r²SCAN predicts that monoclinic Gd2O3 has a net spin moment of 0.00 μB/atom.
r2SCAN+rVV10 predicts that O2W (P6_3/mmc, #194) has a bulk modulus B0 of 120 GPa.
r²SCAN predicts that Fe3Co4Ge (P4/mmm) has a net spin moment of 1.97 μB/atom.
r²SCAN gives BiNbTa6 (Pm-3, #200) a net spin moment of 0.00 μB/atom.
r²SCAN gives AlB3Co10 (Fm-3m, #225) a maximum local moment m_max of 1.73 Bohr magnetons, a magnetic polarization J of 1.06 T, a magnitude of the spin polarization at the Fermi level of 68 % and an energy of the lowest non-ferromagnetic order relative to the ferromagnetic state of 65 meV per magnetic atom.
r²SCAN predicts that LiSm2Te5Y (C2/c, #15) (remark: 4f levels left out) has a theoretical band gap Eg of 1.06 eV.
r²SCAN gives CoRu3 (P-6m2, #187) an atomic volume of 12.9 Å3/atom.
Experimentally, Nb5Te4 (I4/m) has a volume of 21.63 Å³/atom (diffraction). r²SCAN predicts that Nb5Te4 (I4/m, #87) has an atomic volume of 22.2 Å3/atom.
r²SCAN gives AgB6Mn22 (Fm-3m, #225) an atomic volume of 11.4 Å3/atom.
r²SCAN predicts that NNbZn (Pmm2, #25) has a formation energy of -0.85 eV per atom.
r²SCAN predicts that MoN2Zr (P6_3/mmc, #194) has an atomic volume of 10.9 Å3/atom.
r²SCAN predicts that ErO9Ru3 (R-3m, #166) (remark: 4f levels left out) has a theoretical band gap Eg of 0.67 eV.
r²SCAN predicts that CaLa3NiPd11 (Fmm2, #42) has a crystal density of 9.76 g/cm³, a decomposition energy (negative if stable) of 74 meV per atom, a cohesive energy per atom of 4.65 eV per atom and a density of states at the Fermi energy of 0.38 per eV per atom.
r²SCAN gives AlGaLa (P6_3/mmc, #194) an atomic volume of 24.7 Å3/atom.
r²SCAN gives W3Al8 (C2/m) a crystal density of 7.77 g/cm³, a decomposition energy (negative if stable) of -6 meV per atom, a cohesive energy per atom of 4.99 eV per atom and a density of states at the Fermi energy of 0.06 per eV per atom.
r²SCAN predicts that Ni2Pd6Te (Immm, #71) has a crystal density of 10.90 g/cm³, a cohesive energy per atom of 4.07 eV per atom and a density of states at the Fermi energy of 0.659 per eV per atom.
r²SCAN predicts that Ga5Ge2 (Pbca, #61) has a crystal density of 4.94 g/cm³, a decomposition energy (negative if stable) of 16 meV per atom and a cohesive energy per atom of 3.12 eV per atom.
r2SCAN+U+rVV10 predicts that Mn2SnSiO6 (P21/c) has an atomic volume of 12.0 Å3/atom.
r2SCAN+U+rVV10 gives Bi2CoO5 (C2/m, #12) (remark: the magnetic order is undecided) a net spin moment of 0.20 μB/atom.
PBEsol+DMFT at 600 K with a fixed double counting, paramagnetic predicts that CGa2Nb4 (Fd-3m, #227) has an energy gap from paramagnetic DMFT of 0.0 eV, a mass renormalisation factor within DMFT of 1.10, a linear specific-heat coefficient γ (DMFT, per f.u.) of 5.9 mJ/(mol K²), a maximum instantaneous local moment along a single axis (DMFT) of 1.75 Bohr magnetons and a largest screened local moment along one axis from paramagnetic DMFT of 0.10 Bohr magnetons.
r2SCAN+rVV10 predicts that HfO6SnZr (P4_2nm, #102) has a theoretical band gap Eg of 3.40 eV.
r²SCAN gives Au3LaZn5 (P6_3/m, #176) a theoretical band gap Eg of 0.00 eV.
r²SCAN predicts that Al2AuCr (Pm, #6) has a maximum local moment m_max of 3.38 Bohr magnetons, a magnetic polarization J of 0.00 T, a magnitude of the spin polarization at the Fermi level of 0.00 % and an energy of the lowest non-ferromagnetic order relative to the ferromagnetic state of -19 meV per magnetic atom.
PBEsol gives Ga2Mn3Si4 (Cmcm, #63) a maximum local moment m_max of 0.51 Bohr magnetons, a magnetic polarization J of 0.00 T, a magnitude of the spin polarization at the Fermi level of 0.00 % and an energy of the lowest non-ferromagnetic order relative to the ferromagnetic state of -9 meV per magnetic atom.
r²SCAN gives CsW4O12 (Im-3m) a crystal density of 7.63 g/cm³, a cohesive energy per atom of 6.09 eV per atom and a density of states at the Fermi energy of 0.126 per eV per atom.
r2SCAN+rVV10 predicts that AgH4In2O6 (P-1, #2) has a bulk modulus B0 of 116 GPa.
r²SCAN predicts that C4GeMn8Pr4Si3 (Pmm2, #25) (remark: 4f moments left out) has a maximum local moment m_max of 2.81 Bohr magnetons, a magnetic polarization J of 0.00 T, a magnitude of the spin polarization at the Fermi level of 2 % and an energy of the lowest non-ferromagnetic order relative to the ferromagnetic state of -92 meV per magnetic atom.
HSE06 predicts that Ba3O6Se (R-3, #148) has a theoretical smallest valence-to-conduction band separation at the same k-point of 4.67 eV.
r2SCAN+rVV10 gives Al2MgSe3Te (Pnma, #62) a theoretical band gap Eg of 1.91 eV.
r2SCAN+D4 gives I2MoO2(1 0 0) (C2/c, #15) an E_vac − EF of 5.33 eV.
r²SCAN gives Mo2O3(1 0 -2) (P2_1/m, #11) an E_vac − EF of 5.41 eV.
When CuO3Si (dehydrated dioptase, R-3) is measured, the band gap is 3.52 eV (powder, 300 K, UV-VIS reflectance). r2SCAN+U gives CuO3Si (Cmc2_1, #36) a theoretical smallest valence-to-conduction band separation at the same k-point of 2.40 eV.